DFT results

When TiRu3O8 (space group #12) (-3% uniaxial strain along [001]) is calculated with r2SCAN meta-GGA, the distance from O to its farthest first-shell neighbor is 2.008 Å and the strain averaged over the two transverse directions is 1.208 %.

We ran HSE06@PBE on HfSiO4 (hafnium silicate) (space group #216) (+2% biaxial strain in the (111) plane) and found that its computed band-gap energy is 6.30 eV. Experiment gives unstrained HfSiO4 (amorphous) a band gap of 6.0 eV.

When Ta8C3N5 (space group #47) (Pmmm order with 54% unlike pairs) is calculated with DFT (PBE), the ΔE_f is -0.79 eV atom⁻¹.

When Mo6TiPt (space group #200) is calculated with PET-OMAD-S (machine-learned potential), the arithmetic mean of the Voigt and Reuss shear moduli is 104.7 GPa, the E_VRH is 274.9 GPa, the elastic modulus C11 is 435.9 GPa, the elastic modulus C12 is 148.5 GPa and the elastic modulus C44 is 84.58 GPa.

We ran PBE+D3(BJ) on MgZn2O3 (space group #164) (remark: doubtful: it includes the strain energy of another functional's geometry) and found that its relative energy vs. the C2/m ordering with 50% heteroatomic pairs is 1.849 meV per atom.

When NiHfO3 (space group #161) is calculated with DFT (PBE), the computed band-gap energy is 1.40 eV.

When NbTa3O8 (space group Immm) (on the lattice of NbV3O8) is calculated with DFT (PBEsol), the mean nearest-neighbour distance is 1.907 Å and the mean distance d_avg of the 6 nearest atoms from the Ta site is 1.948 Å.

We ran PET-OMat-S+D3(BJ) (machine-learned potential) on GeSi2N4 (space group #11) (+1.6% uniaxial strain along [010]) and found that its total energy per atom referenced to zero strain is 3.738 meV per atom and its longitudinal stress in uniaxial tension (+) or compression (−) is 6.728 GPa.

When GeSi3O8 (space group Fmm2) is calculated with DFT (PBE), the mean atomic volume is 19.1 Å^3/atom.

When VCuCl2F (space group #12) is calculated with BLYP, the mean atomic volume is 19.5 Å^3/atom.

When LuYO3 (space group P3m1) is calculated with AM05, the mean atomic volume is 12.8 Å^3/atom.

When fcc titanium is calculated with DFT (PBEsol), the theoretical density is 4.749 g/cm^3, the mean nearest-neighbour distance is 2.871 Å, the unit cell dimension a is 4.061 Å and the mean distance d_avg of the 12 nearest atoms from the Ti site is 2.871 Å. Experiment gives Ti (fcc, Fm-3m) a = 4.116 Å (film, nanostructure, nanocrystalline, ECR plasma sputtered on NaCl, X-ray and electron diffraction). Experiment gives Ti (α, hcp, P63/mmc) a density of 4.51 g/cm³ (293 K).

When Ti3CN2 (space group I4/mmm) is calculated with DFT (PBEsol), the theoretical density is 5.352 g/cm^3, the mean nearest-neighbour distance is 2.106 Å, the unit cell dimension a is 2.989 Å, the cell length c is 12.75 Å and the mean distance d_avg of the 6 nearest atoms from the Ti site is 2.118 Å.

We ran PBE+D3(BJ) on ordered In0.5Ga0.5S (space group #187) and found that its elastic modulus C13 is 11.87 GPa, its elastic modulus C33 is 38.17 GPa, its elastic modulus C44 is 11.10 GPa and its Poisson's ratio (Hill) is 0.252.

We ran DFT (PBE) on GeSi3 (space group R3m) (at 1.5 GPa) and found that its ΔV/V is -1.750 %.

When KAuS5 (space group #72) (+2.4% shear strain between [010] and [001]) is calculated with DFT (PBE), the computed lowest direct band-gap energy E_dir is 1.813 eV.

When TiTa5C6 (space group P-3m1) is calculated with PET-OMAD-S (machine-learned potential), the bulk modulus B_0 is 293 GPa.

We ran HSE06@PBE on LaY5O9 (space group #8) (+0.8% biaxial strain in the (001) plane) and found that its computed band-gap energy is 5.64 eV.

When MnFeAl2 (space group #123) is calculated with PET-OMat-S (machine-learned potential), the ΔE_f is -0.32 eV atom⁻¹.

We ran DFT (PBEsol) on Ba5Bi3 (space group #193) (+2% uniaxial strain along [1-100], other dimensions held) (remark: doubtful) and found that its near-Fermi-level density of states (DOS, window half-width ≈ 0.4 eV) is 0.455 states/eV per atom.

When ZrFe6Ge6 (space group #191) is calculated with PET-OMat-S (machine-learned potential), the mean atomic volume is 13.8 Å^3/atom. Measurements on it find a volume of 13.59 Å³/atom (diffraction).

We ran PET-OMAD-S+D3(BJ) (machine-learned potential) on 2H-tungsten diselenide (+2.4% biaxial strain in the (0001) plane, other dimensions held) and found that its total energy per atom referenced to zero strain is 17.47 meV per atom and its mean in-plane stress (negative in compression) is 5.867 GPa.

We ran DFT-LDA on 1T-tantalum diselenide (-0.75% biaxial strain in the (0001) plane) and found that its near-Fermi-level density of states (DOS, window half-width ≈ 0.2 eV) is 0.457 states/eV per atom, its average band velocity magnitude at E_F is 6.241 10⁵ m/s, its total energy per atom referenced to zero strain is 1.366 meV per atom and its mean in-plane stress (negative in compression) is -1.347 GPa.

We ran DFT (PBE) on a nanosheet of WS2 (tungsten disulfide) (+3% uniaxial strain along a shortest lattice vector) and found that its in-plane strain perpendicular to the loading direction is -0.406 %.